Simulation summary

DFT-LDA run on CrAlCl6 (space group R3) finished: largest spin moment on one atom = 2.845 μB
r2SCAN meta-GGA run on zinc-blende VN (space group F-43m) (remark: not the ground state) finished: density of states within about 0.2 eV of the Fermi level = 1.111 states/eV per atom, mean Fermi velocity = 2.106 10⁵ m/s, spin polarisation near the Fermi level = 70.33 %, largest spin moment on one atom = 1.269 μB
B3LYP run on ZrTiO4 (space group P21/m) finished: calculated band gap = 4.64 eV; vs lab value: ZrTiO4 (alloy, Pbcn): band gap = 3.65 eV (diffuse reflectance at room temperature)
CHGNet 0.3.0 (machine-learned potential) run on rock-salt NaCl (space group Fm-3m) finished: volume = 23.1 Å³ per atom; vs lab value: volume = 22.43 Å³/atom (diffraction)
GFN1-xTB (tight binding) run on SnSiGe2 (space group P-4m2), +1.5% biaxial strain in the (100) plane finished: volume = 25.7 Å³ per atom
rigid-ion Morse (force field) run on Mg2ZnO3 (space group P3m1), -0.8% biaxial strain in the (0001) plane finished: volume = 11.9 Å³ per atom
DFT (PBEsol) run on PbMgSSe (space group P4/mmm) finished: formation energy = -0.82 eV per atom
SevenNet-0 (machine-learned potential) run on Lu2NbVO8 (space group I-4) finished: lowest optical phonon at the zone centre (negative if imaginary) = 94.85 cm⁻¹
DFT (PBE) run on Pb3Ti2SnO9 (space group P4mm), +1.5% biaxial strain in the (001) plane (remark: doubtful: it includes the strain energy of another functional's geometry) finished: energy relative to the unstrained cell = 0.611 meV/atom
DFT (PBE) run on YCrB4 (space group Pbam) finished: formation energy = -0.67 eV per atom
LAK run on Mg2CdZn5S8 (space group R3m) finished: hole mass (harmonic mean over directions) = 0.748 m_e
DFT (PBEsol) run on LiBaBi (space group P-62m) finished: hole mass (harmonic mean over directions) = 0.145 m_e